Calculated properties

HfSi5N8 [R-3m, no. 166] by MACE-MPA-0+D3(BJ) (machine-learned potential) → elastic stiffness constant C44 203.8 GPa, νH 0.196, longitudinal sound velocity vl (polycrystalline) 10.11 km/s, polycrystalline shear wave velocity 6.214 km/s, Debye temperature (elastic) 977.3 K
Pb4S3Se [R-3m, no. 166], -2.4% uniaxial strain parallel to [0001] by PET-MAD-S 1.6 (machine-learned potential) → softest optical mode frequency at q = 0 (negative if unstable) 34.70 1/cm
SiO2 [C2/c, no. 15], -3% uniaxial strain parallel to [010] by Tersoff (force field) → atomic volume 15.6 Å³/atom [experiment: unstrained SiO2 (C2/c): volume = 17.22 Å³/atom (diffraction)]
Co2PtNi [Pmmm] by vdW-DF-cx → atomic volume 11.8 Å³/atom
KLaSn2O6 [Amm2], +2% biaxial strain in the (010) plane by PBE (remark: doubtful) → orientationally averaged effective hole mass (harmonic average) 1.786 m_e, E(ε) − E(0) 7.813 meV per atom
polar orthorhombic ZrO2 by PBEsol → calculated electronic band gap 3.87 eV [experiment: ZrO2 (P21/c): band gap = 5.5 eV]
InGaSSe [P-6m2, no. 187], -1% uniaxial strain parallel to [1-100] by PBE+D3(BJ) → strain averaged over the two transverse directions 0.266 %
SnO2 [P3221, no. 154] by r2SCAN0 → calculated electronic band gap 4.36 eV [experiment: SnO2 (P42/mnm): band gap = 3.5 eV (n-type electrode)]